{"compound": "Ni3Sn4", "space_group": "C2/m, monoclinic", "system": "+0.8% biaxial strain in the (010) plane", "experiment": "unstrained Ni3Sn4 (C2/m): volume 17.86 Å³/atom (diffraction)", "method": "DFT-PBEsol", "mean atomic volume [Å³/atom]": 17.6}
{"compound": "PdSi4TiZr2", "space_group": "Pm, monoclinic", "system": "-1.2% biaxial strain in the (010) plane", "method": "PET-OMAD-S (machine-learned potential)", "mean atomic volume [Å³/atom]": 15.8}
{"compound": "MgO3Zn2", "space_group": "P3m1, trigonal", "system": "P3m1 order with 33% unlike pairs", "method": "DFT-r2SCAN", "mean atomic volume [Å³/atom]": 11.8}
{"compound": "cubic strontium stannate", "method": "DFT-PBEsol", "remark": "doubtful", "m_h* (harmonic average over directions) [m_e]": 1.012}
{"compound": "C3Ge4Si7", "space_group": "Imm2, orthorhombic", "system": "at 10 GPa", "method": "DFT (LDA)", "DOS near E_F (about ±0.4 eV) [states/eV per atom]": 0.119}
{"compound": "MgGeN2", "space_group": "R-3m", "method": "DFT-PBEsol", "lowest ω_opt(Γ) (< 0 if imaginary) [1/cm]": 213.7, "average electronic part of the relative permittivity": 6.330, "polarization-averaged long-wavelength refractive index": 2.516, "Δn (n_e − n_o)": -0.204}
{"compound": "CN2Zr3", "space_group": "C2/m, monoclinic", "method": "r2SCAN+D3(BJ)", "formation energy [eV per atom]": -1.76}
{"compound": "Co7Mo3Ti3", "space_group": "R3m, rhombohedral", "method": "DFT-PBEsol", "mean atomic volume [Å³/atom]": 12.3}